Simulation summary

Within vdW-DF-cx, Cu<sub>2</sub>Pd(001) surface in I4/mmm, no. 139 (thickness t = 4.5 Å) is found to have a density of states within about 0.2 eV of the Fermi level of 0.396 states/eV per atom.
Ni<sub>2</sub>TiSi<sub>6</sub> in P-3m1, no. 164 was studied in SOGGA, where its density of states within about 0.4 eV of the Fermi level equals 0.370 states/eV per atom.
In the lab, MnO2 (rutile, P42/mnm) shows an ordered moment of 2.34 μB (for Mn, neutron scattering). λ-manganese dioxide was studied in PBEsol+U (remark: not the ground state), where its largest spin moment on one atom equals 3.146 μB.
Within DFT-r2SCAN, Si substituting for N (site 1 of 3) in InAl5N3P3 in P3m1 (1 in 12) is found to have a density of states within about 0.4 eV of the Fermi level of 0.049 states/eV per atom.
ordered Sr<sub>0.5</sub>Ca<sub>1.5</sub>Ge(010) surface in Pmc2<sub>1</sub>, no. 26 (thickness t = 9.0 Å) was studied in DFT-PBEsol, where its electron affinity equals 2.3 eV.
Within DFT-r2SCAN, IrNbB<sub>3</sub>(001) surface in Cmcm, no. 63 (thickness t = 7.9 Å) is found to have a surface energy of 2.6 J/m2.
Within DFT-r2SCAN, a neutral potassium vacancy (V<sub>K</sub>) in KBr<sub>3</sub> (potassium tribromide) in R-3m, no. 166 (32-site supercell, μ_Br at the Br-rich limit) is found to have a defect formation energy of 0.4 eV.
Within DFT-r2SCAN, the (10-11) surface of Sc4HfN4 in R-3m (11.0 Å film) is found to have a density of states within about 0.2 eV of the Fermi level of 0.445 states/eV per atom.
Within DFT-HSE06, Ga<sub>2</sub>In<sub>3</sub>As<sub>2</sub>Sb<sub>3</sub> in C2, no. 5 is found to have a calculated widest gap near the Fermi level of 0.227 eV and a calculated gap between filled and empty levels of 0.227 eV.
Within DFT-PBEsol, Al<sub>2</sub>Ga<sub>3</sub>Y in P-3m1, no. 164 is found to have a lowest optical phonon at the zone centre (negative if imaginary) of 83.41 cm⁻¹.
Neutral interstitial hydrogen (H<sub>i</sub>) in ordered InAs<sub>0.4</sub>Sb<sub>0.6</sub> in Cm, no. 8 (30-atom supercell, elemental reference states) was studied in BEEF-vdW (remark: doubtful: it includes the strain energy of another functional's geometry), where its defect formation energy equals 1.5 eV.
Within vdW-DF, a neutral rhodium vacancy (V<sub>Rh</sub>) in Al<sub>3</sub>RhIr<sub>2</sub> in P4/mmm, no. 123 (24-atom supercell, elemental reference states) (remark: doubtful: it includes the strain energy of another functional's geometry) is found to have a defect formation energy of 1.6 eV.
Within DFT-HSE06, an iron-for-titanium substitution (Fe<sub>Ti</sub>) in AgTi<sub>2</sub> in I4/mmm, no. 139 (substituted fraction x = 1/18) is found to have a substitution energy of 0.7 eV.
A copper-for-gold substitution (Cu<sub>Au</sub>) in AuPd<sub>2</sub>Se<sub>3</sub> in P-3m1, no. 164 (substituted fraction x = 1/6) was studied in DFT (LDA), where its density of states within about 0.4 eV of the Fermi level equals 0.386 states/eV per atom.
Within DFT-PBEsol, a neutral As vacancy in InGa2AlAs4 in I-42m (32-atom cell) is found to have a calculated gap between filled and empty levels of 0.000 eV.
Within DFT-HSE06, a silver-for-palladium substitution (Ag<sub>Pd</sub>) (14-fold site) in Pd<sub>3</sub>IrSc<sub>4</sub> in P4/mmm, no. 123 (substituted fraction x = 1/12) (remark: doubtful) is found to have a substitution energy of 1.7 eV.
Within HISS, Sb substituting for Bi in CoBiAsO5 in P-1 (1 in 4) is found to have a calculated widest gap near the Fermi level of 4.860 eV, a calculated gap between filled and empty levels of 4.860 eV, a net spin moment of the cell of 12 μB and a largest spin moment on one atom of 2.716 μB.
W<sub>3</sub>Ta in Immm, no. 71 was studied in DFT (LDA) (remark: doubtful: it includes the strain energy of another functional's geometry), where its energy of formation equals -0.1 eV/atom.
V<sub>4</sub>SO<sub>7</sub> in Imm2, no. 44 (intermediate defect pair) was studied in DFT-HSE06, where its density of states within about 0.4 eV of the Fermi level equals 0.008 states/eV per atom, its net spin moment of the cell equals 8 μB and its largest spin moment on one atom equals 1.217 μB.
Neutral niobium on the tungsten site (Nb<sub>W</sub>) in WNb<sub>2</sub>Si<sub>6</sub> in C222, no. 21 (36-atom simulation cell) was studied in DFT-r2SCAN, where its density of states within about 0.4 eV of the Fermi level equals 0.291 states/eV per atom.
Within DFT (LDA), a slab cut parallel to the (110) plane of AgZrHfMg (around 9 angstroms thick, outermost silver swapped out for lithium) is found to have a work function of 3.9 eV.
Within rev-vdW-DF2, Pd<sub>4</sub>La<sub>2</sub>GeAs<sub>3</sub> in P-4m2, no. 115 is found to have a density of states within about 0.4 eV of the Fermi level of 0.417 states/eV per atom.
Within DFT-PBEsol, FeRuZrSc(110) surface in F-43m, no. 216 (thickness t = 4.5 Å) is found to have a mean distance to the nearest neighbour of 2.554 Å, a distance between the film's outermost nuclei of 2.692 Å and a shortest distance between two atoms of 2.528 Å.
Within DFT-PBEsol, BiPbCsCl<sub>6</sub>(11-20) surface in P312, no. 149 (thickness t = 3.7 Å) is found to have an ionization energy of 6.7 eV.